compound; symmetry; system; functional; remark; result; experiment
NbCrN; P4/nmm; +0.5% uniaxial strain along [110]; MACE-MPA-0 (machine-learned potential); -; cell volume per atom 11.3 Å^3/atom; unstrained NbCrN (P4/nmm): volume = 11.36 Å³/atom (diffraction)
ScAgZnAl; F-43m, no. 216; lattice fixed to that of ScCuZnAl; MACE-MPA-0 (machine-learned potential); -; bulk elastic modulus 145 GPa; -
Na2BaBe2F8; R-3m, no. 166; lattice fixed to that of Na2SrBe2F8; r²SCAN; -; electron effective mass m* 0.56 mₑ; -
CoNi12Li3; P4/mmm, no. 123; -; PBEsol+DMFT; -; "maximum dynamically screened moment of a d shell in the paramagnetic state 1.183 Bohr magnetons; largest instantaneous d-shell magnetic moment 1.703 Bohr magnetons; QP mass enhancement 2.406"; -
C18H8N4S2; C2/m, no. 12; -; HSE06+D3(BJ); doubtful: it includes the strain energy of another functional's geometry; formation enthalpy 0.13 eV per atom; -
Zr5Sb; Cmmm; -; MACE-MPA-0 (machine-learned potential); doubtful: it relaxed to a cell whose proportions differ from the given one's by over 8%; "isotropic shear modulus μ (Hill approximation) 25.30 GPa; Young's modulus (Voigt–Reuss–Hill average) 68.66 GPa; νH 0.357; polycrystalline longitudinal sound velocity 4.001 km s⁻¹; shear sound speed (polycrystalline) 1.887 km s⁻¹; Debye temperature derived from elastic moduli 223.9 K"; -
Zr5TiGa2C2; Amm2; -; AM05; -; average DOS within approximately ±0.2 eV of the Fermi level 0.771 states/eV per atom; -
MoAlO2; R-3m; at 12 GPa; rSCAN; -; calculated E_gap 0.00 eV; -